Simulation summary

GGA-PBEsol run on ZrRu4Zn2Ge (space group P4/mmm) finished: lowest q = 0 optical phonon frequency ν_opt (minus sign if imaginary) = 98.44 cm⁻¹, basal-plane ρe-ph at 300 K = 21.43 micro-ohm cm, c-axis ρe-ph at 300 K = 27.41 micro-ohm cm, λe-ph = 0.386, average distance an electron travels between collisions at 300 K = 4.025 nm
r2SCAN meta-GGA run on In4Al2P3Sb3 (space group P3m1) finished: volume per atom = 28.4 Å³ per atom
r2SCAN meta-GGA run on Cd3FeCu2O6 (space group C2/m) finished: volume per atom = 11.6 Å³ per atom
r2SCAN meta-GGA run on SrPdSi3 (space group I4mm) finished: DOS within ~0.2 eV of EF = 0.317 states/eV per atom, Hill shear modulus = 46.58 GPa, Young's modulus (Voigt–Reuss–Hill average) = 119.8 GPa, elastic stiffness coefficient c11 = 138.6 GPa, elastic stiffness coefficient c12 = 64.17 GPa, elastic stiffness coefficient c13 = 71.27 GPa
r2SCAN+rVV10 run on TaOsP (space group P-62m) finished: DOS within ~0.2 eV of EF = 0.730 states/eV per atom
r2SCAN+D3(BJ) run on CdHfF6 (space group Fm-3m) finished: volume per atom = 18.7 Å³ per atom
GGA-PBEsol run on HgZnSSe (space group P3m1), +3% biaxial strain in (0001), no Poisson relaxation finished: E(ε) − E(0) = 15.45 meV atom⁻¹, average in-plane stress (tensile positive) = 3.275 GPa
HSE06 hybrid DFT run on Cs2Na2MgZnO4 (space group C2) (remark: doubtful: it includes the strain energy of another functional's geometry) finished: mixing enthalpy with respect to C2/c CsNaZnO2 and C2/c CsNaMgO2 = -2.739 meV atom⁻¹
PET-OMAD-S (machine-learned potential) run on CdHg4SSe4 (space group Imm2) finished: lowest q = 0 optical phonon frequency ν_opt (minus sign if imaginary) = 15.38 cm⁻¹, κl,avg (300 K) = 0.480 W m⁻¹ K⁻¹, Tr(κL)/3 at 300 K with zero isotopic mass variance = 0.481 W m⁻¹ K⁻¹
evGW0@PBEsol run on Sr2NBr (space group R3m) finished: calculated minimum direct band gap = 3.018 eV
MN12-SX run on mercuric telluride (space group F-43m), biaxially strained by -4.5% in the (001) plane finished: calculated band gap = 0.00 eV; vs experimental value: unstrained HgTe (F-43m): band gap 0 eV (a semimetal, at an unstated temperature)
HSE06 hybrid DFT run on TiCoPtGa (space group I-4m2), pressurized to 2 GPa finished: volume per atom = 13.4 Å³ per atom